Simulation summary

Mo12Pt2AgAl (#10), -3% biaxial strain parallel to (010), zero out-of-plane strain / PBE / mean nearest-neighbor separation 2.499 Å / distance from aluminum to the closest atom in its first coordination shell 2.679 Å / distance from aluminum to the furthest atom in its first coordination sphere 2.775 Å
Zr2O3S (#25), +1% biaxial strain parallel to (001) / PBE / electron band mass 0.68 m_e
Pt3SSe5 (#156), -1% biaxial strain parallel to (0001) / optB88-vdW / DOS within ~0.2 eV of EF 0.199 states/eV per atom
Al2PAs (#160) / GFN1-xTB (tight binding) / VRH shear modulus G 33.57 GPa / E_VRH 86.61 GPa / energy per atom referenced to the P3m1 structure -13.48 meV per atom
CdMg6Se2Te5 (#160) / MACE-MPA-0 (machine-learned potential) / single-crystal elastic constant C44 11.04 GPa / Poisson's ratio (Voigt–Reuss–Hill average) 0.345 / vL (polycrystal) 3.846 km s⁻¹ / isotropic aggregate VS 1.870 km s⁻¹ / Debye characteristic temperature from elastic data 195.9 K
CrAlB3 (Cm), -2% biaxial strain in the (001) plane / PBEsol / atomic volume 8.7 Å³ per atom
HgZnTe2 (R-3m), on the lattice of CdZnTe2 / r²SCAN / DOS within ~0.2 eV of EF 0.557 states/eV per atom / ⟨vF⟩ 6.042 10⁵ m/s
GeZrO3 (#221) / r²SCAN / ΔEf -2.19 eV atom⁻¹
ZrW2TiSi4 (#6) / r²SCAN / DOS within ~0.2 eV of EF 0.599 states/eV per atom
Sr2TiIrO6 (#87) / PBE / a 5.582 Å / cell length c 7.926 Å / density 6.876 g/cc / mean nearest-neighbor separation 2.106 Å
calcium nitride bromide (#166) / rev-vdW-DF2 / atomic volume 20.1 Å³ per atom
zirconium monosulfide (#129) / LDA / atomic volume 16.9 Å³ per atom; vs measured: volume = 19.88 Å³/atom (diffraction)
PbCdSe2 (#160), at p = 2 GPa / HSE06@PBE / calculated energy gap 1.32 eV
VB2O4F (#145) / r²SCAN / total magnetic moment per atom 0.25 μB/atom
4H-carborundum / PBE0@PBE / calculated minimum direct band gap 5.081 eV; vs measured: SiC (cubic, F-43m): smallest direct gap = 6.0 eV (300 K)
CaMgAsBr (#25) / r²SCAN / hole conductivity effective mass (directional harmonic mean) 1.797 m_e
MgCd2Zn3O6 (#8) / PBEsol / a 12.37 Å / b 3.336 Å / cell length c 7.984 Å / density 5.663 g/cc / mean nearest-neighbor separation 2.005 Å / conventional-cell β 105.5 °
CdPbTe2 (#156) / WC / hole conductivity effective mass (directional harmonic mean) 0.771 m_e
KEuAg2As2 (#164) / PET-OMat-S (machine-learned potential) / VRH shear modulus G 18.84 GPa / E_VRH 47.97 GPa / single-crystal elastic constant C11 88.78 GPa / single-crystal elastic constant C12 33.93 GPa / single-crystal elastic constant C13 20.03 GPa / single-crystal elastic constant C33 34.12 GPa
PtCu4 (#166) / MEAM (force field) / atomic volume 12.7 Å³ per atom
cubic Mn3Ga (Fm-3m), no spin / LDA+SOC / DOS within ~0.4 eV of EF 1.650 states/eV per atom
boron monophosphide (#187), -1% biaxial strain parallel to (0001) / rev-vdW-DF2 / ε⊥ (normal to the (0001) plane) -0.117 %
CuPb3O4 (#42) / rev-vdW-DF2 / total magnetic moment per atom 0.00 μB/atom
Ge2VO4 (#135) / r²SCAN / largest atomic spin magnetic moment 1.060 μB
MgCd3Zn2S6 (#156), -1% biaxial strain parallel to (0001) / PET-OMat-S+D3(BJ) (machine-learned potential) / atomic volume 22.4 Å³ per atom
Ti2Nb3CN4 (#71), -1.2% biaxial strain parallel to (010) / optB88-vdW / DOS within ~0.2 eV of EF 0.421 states/eV per atom
manganese monosulfide (#194), +1.12% shear, axes [1-100] and [0001] / WC / total density of states (TDOS) at EF 0.089 states/eV per atom / largest atomic spin magnetic moment 3.675 μB / strain energy per atom 0.275 meV per atom / shear component of the stress tensor 0.511 GPa; vs measured: unstrained MnS (Fm-3m): ordered moment = 4.54 μB (for Mn, at 4.2 K, by neutron diffraction)
Al5GaN6 (#157) / PET-MAD-S 1.6 (machine-learned potential) / VRH shear modulus G 123.7 GPa / E_VRH 305.6 GPa / single-crystal elastic constant C11 374.5 GPa / single-crystal elastic constant C12 119.9 GPa / single-crystal elastic constant C13 95.13 GPa / single-crystal elastic constant C33 366.9 GPa
LaIr3 (#166) / r²SCAN / a 5.392 Å / cell length c 26.59 Å / density 15.97 g/cc / mean nearest-neighbor separation 2.751 Å / distance from lanthanum to the closest atom in its first coordination shell 3.113 Å / distance from lanthanum to the furthest atom in its first coordination sphere 3.709 Å; vs measured: a = 5.32, c = 26.34 Å (rhombohedral PuNi3 type, hexagonal setting, diffraction)
zirconium(IV) sulfide (#225) / PBE (remark: doubtful) / DOS within ~0.2 eV of EF 0.131 states/eV per atom
InGaCuO4 (R3m) / PBE+D3(BJ) / total magnetic moment per atom 0.14 μB/atom
Mg4TeSe3 (R3m) / PBE / atomic volume 28.7 Å³ per atom